First-principles data

When gamma-CuBr (space group F-43m) (at 0.5 GPa) is calculated with GGA-PBEsol, the shear modulus (Hill average) is 12.45 GPa, the Young's modulus (Hill average) is 34.83 GPa, the elastic constant C11 is 66.59 GPa, the elastic constant C12 is 52.96 GPa and the elastic constant C44 is 18.62 GPa. Experiment gives CuBr (F-43m) at ambient pressure a C11 of 43.5 GPa, a C12 of 34.9 GPa and a C44 of 14.7 GPa. When spinel magnesium orthosilicate is calculated with GGA-PBEsol, the lowest optical phonon at the zone centre (negative if imaginary) is 201.9 cm⁻¹, the mean lattice thermal conductivity at 300 K is 31.30 W/(m K) and the mean lattice thermal conductivity at 300 K with a single isotope of each element is 32.22 W/(m K). Experiment gives Mg2SiO4 (forsterite, Pnma) a thermal conductivity of 5.12 W/(m K). We ran PET-OMAD-S (machine-learned potential) on ordered HfNiSn0.75Ge0.25 (space group P-43m, #215) and found that its transverse speed of sound in a polycrystal is 2.587 km/s and its elastic Debye temperature is 328.0 K. We ran GGA-PBE on Zn3STe2 (space group I-4m2, #119) and found that its bulk modulus is 50 GPa. We ran GGA-PBE on hcp zinc and found that its mean Fermi velocity is 13.88 10⁵ m/s, its Drude plasma energy (mean over directions) is 9.048 eV, its Drude plasma energy (in the basal plane) is 8.466 eV, its Drude plasma energy (along c) is 10.11 eV, its resistivity times mean free path, ρλ (mean over directions) is 9.366 10⁻¹⁶ Ω m² and its resistivity times mean free path, ρλ (in the basal plane) is 10.38 10⁻¹⁶ Ω m². Experiment gives Zn (P63/mmc) a plasma energy of 10.01 eV and a plasma energy of 10 eV. We ran GGA-PBEsol on ZrSiC2 (space group R3m, #160) and found that its hole mass (harmonic mean over directions) is 0.796 m_e. We ran PET-MAD-S 1.6 (machine-learned potential) on 1T-lithium titanium disulfide (ε_biax = +1.6% in the (11-20) plane) and found that its volume is 16.2 Å³/atom. Measurements on unstrained LiTiS2 (P-3m1) find a volume of 16.03 Å³/atom (diffraction). When B2 ScRu (space group Pm-3m, #221) is calculated with revPBE+SOC, the density of states within about 0.2 eV of the Fermi level is 0.880 states/eV per atom and the mean Fermi velocity is 5.284 10⁵ m/s. When perovskite CaNiH3 is calculated with WC, the density of states within about 0.2 eV of the Fermi level is 0.167 states/eV per atom. We ran WC on fluorite-type purple plague and found that its volume is 18.2 Å³/atom. In experiments on AuAl2 (Fm-3m), the volume is 18.00 Å³/atom (diffraction). We ran PET-OMat-S (machine-learned potential) on ordered Sn0.25Si0.75 (space group P-4m2, #115) and found that its formation energy is 0.13 eV/atom. When CaCd3O4 (space group Pm-3m, #221) is calculated with GGA-PBEsol, the bulk modulus is 137 GPa.